{"formula": "Ag6BSi2", "sg": "P-62m", "xc": "PBE", "calculated Eg [eV]": 0.0}
{"formula": "GaAlO3", "sg": "R-3", "case": "at 12 GPa", "xc": "r2SCAN", "calculated Eg [eV]": 5.1, "measured": "GaAlO3 (alloy, R-3c): band gap 6.45 eV (film, XPS energy-loss onset)"}
{"formula": "Rb5CuSe3", "sg": "P-62m", "case": "+3% biaxial strain in the (11-20) plane", "xc": "HSE06", "calculated Eg [eV]": 1.2}
{"formula": "VHf3N4", "sg": "R-3m", "case": "at 1.5 GPa", "xc": "r2SCAN+D3(BJ)", "calculated Eg [eV]": 0.0}